Calculated properties

| formula | symmetry | system | functional | remark | compression modulus [GPa] | observed |
|---|---|---|---|---|---|---|
| face-centered cubic Au | - | - | r2SCAN+rVV10 | - | 168 | bulk modulus 180 GPa (fcc) |
| B2 RuAl | - | - | B3LYP | - | 206 | bulk modulus 208 GPa |
| EuTiO3 | #221 | - | LAK | - | 193 | bulk modulus 180.9 GPa (cubic perovskite, powder, 300 K, high-pressure x-ray diffraction) |
| B2 CoAl | Pm-3m | - | rev-vdW-DF2 | - | 187 | bulk modulus 162 GPa |
| inverse spinel MgIn2S4 | #74 | - | PBE | - | 65 | - |
| NaLiHSiB3O8 | #14 | - | PET-MAD, Reuss's bound at 300 K, on a structure that the potential relaxed and DFT didn't | - | 50 | - |
| chalcopyrite CuAlS2 | I-42d | - | r2SCAN | - | 88 | bulk modulus 99 GPa (300 K, X-ray diffraction under pressure) |
| TiP-type MoC | - | - | rev-vdW-DF2 | - | 342 | - |
| alpha-Al | - | - | PBEsol | - | 83 | bulk modulus 70 GPa (approximate) |
| CsCl-type CsBr | Pm-3m | on the r2SCAN+rVV10 structure | AFQMC, under hydrostatic pressure | in a supercell of 4 atoms, carried to the infinite crystal by the RPA | 20 | bulk modulus 16.7 GPa |
| B32 LiIn | - | - | MS2 | - | 39 | bulk modulus 47 GPa |
| zinc-blende GaAs | F-43m | - | r2SCAN+D3 | - | 75 | bulk modulus 75 GPa (cubic) |
| MAX-phase Ti2AlN | - | - | MS2 | - | 168 | bulk modulus 169 GPa (MAX phase) |
| stibnite Sb2S3 | #62 | - | r2SCAN+rVV10, Reuss's bound, as under hydrostatic pressure | - | 25 | bulk modulus 26.9 GPa |
| face-centered cubic Pt | - | - | PET-OMat, Reuss's bound at 300 K, on a structure that the potential relaxed and DFT didn't | - | 225 | bulk modulus 278.3 GPa (fcc) |
| yttrium iron garnet (Y3Fe5O12) | - | - | PBE+D3 | - | 152 | bulk modulus 163.1 GPa (garnet, single crystal, 298 K, from single-crystal stiffnesses) |